DFT results

## Zn8SnSiGe2 (space group I4/mmm)
PET-OMat-S (machine-learned potential) results
frequency of the lowest Γ-point optical mode (negative values denote imaginary frequencies): -31.51 cm⁻¹

## CdZnO2 (space group R3m), (0001) plane strained biaxially by -1%
DFT-PBE results
frequency of the lowest Γ-point optical mode (negative values denote imaginary frequencies): 62.08 cm⁻¹

## CdZn3S4 (space group P3m1), +2% biaxial strain in the (0001) plane
DFT-PBEsol results
atomic volume: 21.0 Å^3/atom

## Co3NiSi8 (space group I4/mmm), (001) plane strained biaxially by -1%
DFT-PBEsol results
near-Fermi-level density of states (DOS, window half-width ≈ 0.4 eV): 0.265 states/eV per atom

## VWTe4, two-dimensional structure
DFT-PBEsol results
net magnetic moment μ: 0.09 μ_B/atom

## MgCdHgTe3 (space group P3m1)
PBEsol+D3(BJ) results
electron effective mass: 0.04 mₑ

## wurtzite beryllium monoxide
MACE-MPA-0+D3(BJ) (machine-learned potential) results
atomic volume: 6.9 Å^3/atom
lab value: volume 6.90 Å³/atom (diffraction)

## Fe3CoNi2 (space group C2/m), (001) plane strained biaxially by +1%
DFT-PBE results
near-Fermi-level density of states (DOS, window half-width ≈ 0.4 eV): 0.952 states/eV per atom
spin polarization ratio near the Fermi energy: -44.12 %
largest local magnetic moment (spin contribution): 2.664 μ_B
total energy per atom referenced to zero strain: 1.750 meV atom⁻¹
mean biaxial stress (tension positive): 2.292 GPa

## GaAl3N4 (space group P1), Cm ordering, 42% unlike pairs
DFT-r2SCAN results
relative energy E_rel (reference: Pm ordering): 0.670 meV atom⁻¹

## Sc2LuAlO6 (space group P-6m2)
DFT-PBEsol results
direction-averaged hole mass mh (harmonic mean): 1.127 mₑ

## Ti2Si3C3Sn2 (space group P3m1)
DFT-PBEsol results
calculated bandgap: 0.00 eV

## W4S7Se (space group P3m1), +3.6% shear strain between [1-100] and [0001]
GFN1-xTB (tight binding) results
direction-averaged hole mass mh (harmonic mean): 0.753 mₑ
total energy per atom referenced to zero strain: 0.871 meV atom⁻¹
τ: 0.419 GPa

## Ca2ScNbO6 (space group P4/mmm)
DFT-r2SCAN results
calculated bandgap: 1.72 eV

## Y3AlIn2N6 (space group P31m)
HSE06@PBE results
calculated smallest direct gap: 2.023 eV

## In4Te2SeS (space group P3m1), -0.5% [11-20] uniaxial strain
PET-OMat-S+D3(BJ) (machine-learned potential) results
total energy per atom referenced to zero strain: 0.118 meV atom⁻¹
uniaxial stress (tension positive): -0.244 GPa

## Pt6Ge2Si (space group P-62m)
DFT-PBE results
formation enthalpy: -0.41 eV/atom

## B1 yttrium monoantimonide
MACE-MPA-0 (machine-learned potential) results
atomic volume: 30.1 Å^3/atom
lab value: volume 29.28 Å³/atom (diffraction)

## HfTiN (space group Cmmm), +2.4% [010] uniaxial strain, lateral dimensions fixed
MACE-MPA-0 (machine-learned potential) results
total energy per atom referenced to zero strain: 8.021 meV atom⁻¹
uniaxial stress (tension positive): 7.460 GPa

## Ba2TiRuO6 (space group P4/mmm)
SevenNet-0 (machine-learned potential) results
VRH shear modulus G: 74.63 GPa
aggregate Young's modulus Y (VRH): 191.9 GPa
C11: 263.1 GPa
C12: 94.31 GPa
C13: 104.5 GPa
C33: 213.1 GPa

## CuGaSSe (space group P3m1), (11-20) plane strained biaxially by -0.5%
PBE+D3 results
near-Fermi-level density of states (DOS, window half-width ≈ 0.2 eV): 0.258 states/eV per atom
average Fermi velocity: 2.404 10⁵ m/s

## B2 TiCu
PET-OMAD-S (machine-learned potential) results
formation enthalpy: -0.04 eV/atom
lab value: TiCu (P4/nmm): formation enthalpy -22.25 kJ/mol (calorimetry)

## Cs3Bi7Se12 (space group Cm), +2% [100] uniaxial strain
DFT-PBE results
direction-averaged hole mass mh (harmonic mean): 0.299 mₑ

## AsCl3, sheet
DFT-PBE results
electron effective mass: 0.68 mₑ

## pyrite iridium ditelluride
DFT (LDA) results
near-Fermi-level density of states (DOS, window half-width ≈ 0.4 eV): 0.664 states/eV per atom

## Ag4SrP2 (space group R-3m)
MACE-MPA-0 (machine-learned potential) results
VRH shear modulus G: 19.84 GPa
aggregate Young's modulus Y (VRH): 54.06 GPa
C11: 112.6 GPa
C12: 68.15 GPa
C13: 37.46 GPa
C33: 90.76 GPa

## Nb2AsP (space group Cm), -1% [100] uniaxial strain
DFT-PBE results
total energy per atom referenced to zero strain: 0.908 meV atom⁻¹
uniaxial stress (tension positive): -1.580 GPa

## In7P5As2 (space group R3m)
LAK results
remark: doubtful: it includes the strain energy of another functional's geometry
formation enthalpy: -0.44 eV/atom

## BaPO3 (space group P21/c)
DFT-PBEsol results
remark: doubtful
electron effective mass: 1.73 mₑ

## WMoSTe3 (space group P3m1), +2% uniaxial strain along [11-20]
rev-vdW-DF2 results
avg. transverse strain εT: -0.402 %

## GaAlPSb (space group Pmm2)
PBE+D3(BJ) results
remark: doubtful: the gap is so narrow that the bands may be inverted
direction-averaged hole mass mh (harmonic mean): 0.135 mₑ

## TaTiN (space group P4/nmm), (100) plane strained biaxially by +0.5%
DFT-r2SCAN results
atomic volume: 12.7 Å^3/atom

## LaCo2In7 (space group I4/mmm)
DFT-PBE results
atomic volume: 23.0 Å^3/atom